rVV10 gives gamma-GaSe (space group R3m) (-0.75% biaxial strain in the (0001) plane) a min. optical phonon freq. at Γ (imag. as negative) of 54.50 cm^-1.
Experiment gives Pt (Fm-3m) a volume of 15.08 Å³/atom (diffraction). GGA-PBE predicts that fcc platinum has a cell volume per atom of 15.6 Å³ per atom.
GGA-PBE gives Zr$_2$HfSe$_6$ (space group P$\bar{3}$m1) a cell volume per atom of 23.8 Å³ per atom.
revPBE predicts that WVC$_2$ (space group Pmm2) (under biaxial strain of -2.25% in the (100) plane) has a cell volume per atom of 9.7 Å³ per atom.
PBE+D3(BJ) gives In2SbP (space group P-4m2) a ΔH$_f$ of -0.06 eV atom⁻¹.
DFT-LDA gives SbCl$_3$ (butter of antimony) (space group R$\bar{3}$) (P = 1 GPa) a cell volume per atom of 26.8 Å³ per atom.
GGA-PBE predicts that Zn$_5$Sn (space group R32) has a density of states within about 0.2 eV of the Fermi energy of 0.265 states/eV per atom.
r²SCAN gives NaMgNdHg (space group F$\bar{4}$3m) (remark: not the ground state) a net magnetic moment μ of 1.13 Bohr magnetons per atom.
GFN1-xTB (tight binding) predicts that B$_7$N$_6$Sb (space group I$\bar{4}$m2) has a density of states within about 0.4 eV of the Fermi energy of 0.089 states/eV per atom.
In the lab, P2O5 (Fdd2) shows a = 8.115, b = 16.314, c = 5.265 Å (diffraction, on the paper's own axes) and a density of 2.7 g/cm³ (orthorhombic). GGA-PBEsol predicts that P2O5 (space group Fdd2) has an a of 8.134 Å, a cell parameter along the b axis of 16.46 Å, a ρ$_{calc}$ of 2.588 g/cm3 and an avg. NN distance r$_{NN}$ of 1.514 Å.
PW91 gives Au$_2$Cu$_2$In$_3$Sn (space group Pmm2) (under biaxial strain of +1% in the (001) plane) a density of states within about 0.2 eV of the Fermi energy of 0.342 states/eV per atom.
SevenNet-l3i5 (machine-learned potential) gives ThOs$_2$B$_2$ (space group Fddd) a cell volume per atom of 15.3 Å³ per atom.
GGA-PBE predicts that Ba$_2$CaTi$_3$O$_9$ (space group P4/mmm) (under biaxial strain of +1.5% in the (001) plane) has an a of 4.041 Å, a unit-cell parameter c of 11.82 Å, a ρ$_{calc}$ of 5.183 g/cm3, an avg. NN distance r$_{NN}$ of 2.149 Å, a distance from barium to the closest atom in its first coordination shell of 2.854 Å and a longest Ba–X distance (X = first-shell neighbor) of 2.882 Å.
PET-OMAD-S (machine-learned potential) predicts that YSc$_4$In$_2$N$_7$ (space group R3m) (under biaxial strain of -2% in the (11$\bar{2}$0) plane) has a cell volume per atom of 11.6 Å³ per atom.
r²SCAN gives ordered PbS$_{0.375}$Se$_{0.625}$ (space group P2/m) a cell volume per atom of 28.4 Å³ per atom.
HSE gives half-Heusler TiPtGe (space group F-43m) (-1% biaxial strain in the (111) plane) a calculated band gap E$_g$ of 1.63 eV.
In experiments on Al0.5Ga1.5O3 (alloy, monoclinic beta, C2/m), the band gap is 5.15 eV (film, XPS energy loss onset). HSE06@PBE gives Ga3AlO6 (space group Cm) (-1.5% biaxial strain in the (001) plane) a calculated min. direct gap of 4.677 eV.
vdW-DF gives TiSiO4 (space group Cmmm) a calculated band gap E$_g$ of 1.09 eV.
rev-vdW-DF2 predicts that HfGe$_3$O$_8$ (space group C2/m) has a CBM effective mass of 0.27 m_e.
As measured, unstrained BPO4 (I-4) has a volume of 10.38 Å³/atom (diffraction). MACE-MPA-0 (machine-learned potential) predicts that cristobalite-type boron orthophosphate (-1% axial strain in the [110] direction) has a cell volume per atom of 11.0 Å³ per atom.
GGA-PBE gives ordered Si$_{0.5}$Sn$_{0.5}$ (space group Fm$\bar{3}$m) a density of states within about 0.2 eV of the Fermi energy of 0.546 states/eV per atom, an average Fermi velocity of 12.64 10⁵ m/s and a ΔE (vs. C222 phase) of 34.02 meV per atom.
PBE+D3 gives LiHP$_2$O$_6$ (space group R32) a m$_h$* (harmonic average over directions) of 3.065 m_e.
DFT-LDA gives Cd7ZnSe8 (space group P3m1) a m$_h$* (harmonic average over directions) of 0.127 m_e.
GGA-PBEsol gives MgPbZr$_2$S$_6$ (space group Pmm2) (under biaxial strain of +0.5% in the (100) plane) an a of 4.307 Å, a cell parameter along the b axis of 10.01 Å, a unit-cell parameter c of 6.322 Å, a ρ$_{calc}$ of 3.693 g/cm3, an avg. NN distance r$_{NN}$ of 2.440 Å and a distance from zirconium to the closest atom in its first coordination shell of 2.320 Å.